DFT results

Formula, Symmetry, System, Theory, Remark, Result, experiment
NaO2Y, C2/c, -, r2SCAN, -, atomic volume 13.6 Å³ per atom, volume = 13.62 Å³/atom (diffraction)
AlCu2GaO4, P-3m1, (10-10)-oriented surface, r2SCAN, -, ionization energy 4.92 eV, -
Mg3O4Zn, Pm-3m, substitutional Ge impurity at the Mg site, the study of a defect in HSE06 (with r²SCAN's lattice and size correction), -, "donor ionisation energy EC − ED calculated with HSE06 1.16 eV; HSE06 trap depth of the deepest defect level, relative to the nearest band edge 1.16 eV", -
SiTi5, R32, Li at an interstitial site, r2SCAN, -, Eb of one added Li atom -2.41 eV; voltage for inserting one lithium atom -2.41 V; V(host + one Li atom) − V(host) 14.0 Å3; Li-induced change in net cell magnetic moment (one atom added) 0.31 Bohr magnetons, -
Al31Mn, Pm-3m, -, r2SCAN, -, theoretical band gap 0.00 eV, -
Hg7Cd8OsTe8Se8, P1, -, r²SCAN+rVV10, -, ΔEf -0.31 eV/atom, -
BSe3Tl3, P2_1/m, -, HSE06, -, theoretical Eg^dir 1.80 eV; theoretical band-gap energy (incl. SOC) 1.37 eV, -
MoIr2, Pnma, -, r2SCAN, -, incompressibility 350 GPa, -
BiGd3O3, C2/m, (20-1)-oriented surface, r2SCAN, -, surface energy 0.95 J m⁻², -
orthorhombic O5V2, Pmmn, -, "derived from HSE06, and from the study of self-trapping (r²SCAN+rVV10, with the carrier's self-interaction removed), with any spin-orbit correction", -, "theoretical bandgap with any SOC correction, minus the depth of the electron polaron level 2.76 eV", -
SrPdGa3, Cmcm, -, r²SCAN+rVV10, -, mass per unit volume 6.75 g/cm^3; decomposition energy (negative if stable) -30 meV per atom; cohesive energy Ec 3.76 eV/atom; density of states at the Fermi level 0.26 per eV per atom, -
O7TiV2, Pa-3, -, HSE06, -, theoretical band gap 3.43 eV, -
In2O5Pb, Pnma, spin polarisation off, r2SCAN, -, mass per unit volume 7.98 g/cm^3; cohesive energy Ec 4.15 eV/atom, -
Hg3CdTe4, P-43m, interstitial Fe, r²SCAN+rVV10, -, Eb of one added Fe atom -2.23 eV; V(host + one Fe atom) − V(host) 13.0 Å3; Fe-induced change in net cell magnetic moment (one atom added) 2.06 Bohr magnetons, -
B2 FeCo, Pm-3m, "(110) surface, slab: large", RPBE, -, ΔE_ads(CH3) at the RPBE level 0.66 eV, -
GeIr31, Pm-3m, spin polarisation off, r2SCAN, -, ΔEf 0.02 eV/atom, -
BaPd5, P6/mmm, neutral vacancy on the Ba sublattice, r2SCAN, -, change in total supercell magnetisation on introducing a vacancy 0.00 Bohr magnetons, -
IrPt2Sc4, R-3m, (0001)-oriented surface, the study of adsorption in BEEF-vdW (on RPBE's structures), -, Bayesian error estimate σ for the adsorption energy of hydrogen (BEEF-vdW) 0.10 eV; BEEF-vdW ensemble spread in ΔE_ads(CH3) 0.19 eV; standard deviation of E_ads(H) − E_ads(CH3) over the BEEF-vdW ensemble 0.25 eV, -
Rb2Sn2(NH3), P21/c, -, r²SCAN+rVV10, -, theoretical Eg^dir 1.50 eV, -
BeCl32Mg3Tl24, Pm-3m, -, HSEsol, -, theoretical band gap 3.25 eV, -
Co2FeGa, Fm-3m, (110) surface, RPBE, "on (110), next to Co and Fe", RPBE activation energy for N2 dissociation from the gas phase 1.57 eV; ETS for N2 dissociation in RPBE 1.57 eV, -
14H-CSi, -, -, "HSE06 with spin-orbit coupling where it matters, over all directions", -, conduction-band effective mass 0.49 m₀, CSi (phase not stated): electron mass = 0.6 m_e
Cu2Ho2Zn, P4/mbm, -, r2SCAN, -, modulus of rigidity (G) 17 GPa; Young's modulus (Y) 47 GPa, -
CdCu2GeSTe3, Cm, -, HSE06, -, theoretical band gap 0.73 eV, -